Simulation summary

We ran GGA-PBEsol on AgPd(IO3)3 (P-1) (remark: it relaxed far from the starting structure) and found that its formation energy from the elements is -0.35 eV/atom.

We ran SCAN on triclinic niobium pentaiodide (NbI$_{5}$) (#2) and found that its formation energy from the elements is -0.48 eV/atom. When NbI5 (phase not stated) is measured, the formation enthalpy is -268.6 kJ/mol, or -0.464 eV/atom (298 K).

We ran rev-vdW-DF2 on Ag7PbP3S12 (P21/c) and found that its formation energy from the elements is -0.23 eV/atom.

We ran revPBE+D3 on hexagonal bismuth telluride chloride (BiTeCl) (#186) and found that its formation energy from the elements is -0.63 eV/atom. When it is measured, the formation enthalpy is -165 kJ/mol (give or take 0.023, at 298 K, from vapour pressures).